Calculated properties

r2SCANh predicts that perovskite TiYO₃ in Pnma has a calculated direct band gap of 1.48 eV. In the lab, it shows a band gap of 1.0 eV (orthorhombic perovskite, Mott gap). optB86b-vdW predicts that MnAl2O4 spinel in Fd-3m (remark: in its own antiferromagnetic order) has a net spin moment of 0.00 μ_B/atom. r2SCAN+rVV10 gives rock-salt potassium iodide a G_iso of 7.17 GPa, an E_iso of 18.4 GPa, a Poisson's ratio (polycrystalline average) of 0.281, a c11 of 36.0 GPa, a c12 of 3.0 GPa and a c13 of 3.0 GPa. In experiments on it, the shear modulus is 6.01 GPa (rock salt, single crystal, 298 K, Hill average of single-crystal constants, ultrasonic pulse), the Young's modulus is 14 GPa, the Poisson's ratio is 0.289 (rock salt, single crystal, 295 K, Hill average of single-crystal constants, ultrasonic pulse), the C11 is 27 GPa (NaCl type, single crystal) and the C12 is 4.5 GPa (ultrasonic pulse technique). B3LYP predicts that Ba2GdNbO6 in I4/m (remark: of the electrons alone, at long wavelengths) has a refractive index n of 2.06 and an optical anisotropy Δn of 0.0154. B3LYP predicts that perovskite ETO in Pm3̄m has an a of 3.929 Å. When it is measured, a = 3.897 Å (perovskite, cubic or pseudocubic cell). PBE+D3 predicts that rutile magnesium fluoride in P4₂/mnm has a bulk modulus B0 of 97 GPa. Experimentally, MgF2 (P42/mnm) has a bulk modulus of 101.9 GPa (adiabatic). AM05 predicts that Cr2N in P-31m has a V/N of 9.3 A^3/atom. As measured, Cr2N (P-31m) has a volume of 9.97 Å³/atom (diffraction). rev-vdW-DF2 predicts that LaB6 in Pm-3m has a V/N of 10.2 A^3/atom. As measured, it has a volume of 10.26 Å³/atom (diffraction). HSE06, corrected for spin-orbit coupling predicts that malayaite (SnCaSiO₅) has a calculated bandgap energy of 5.35 eV. MS2 predicts that CrCl₂ (chromium(II) chloride) in Pnnm has an enthalpy of formation of -1.17 eV per atom. Experiment gives it a formation enthalpy of -94.5 kcal/mol (orthorhombic, 298 K). PBEsol+U predicts that CoBr₂ (cobalt bromide) in P3̄m1 (remark: on the crystal relaxed again in that, with a U of 3.32 eV on Co) has an optical permittivity ε_opt of 4.50. rVV10 gives CoCO₃ (cobalt carbonate) in R3̄c an enthalpy of formation of -1.24 eV per atom. In the lab, it shows a formation enthalpy of -725.1 kJ/mol, or -1.5031 eV/atom (298 K).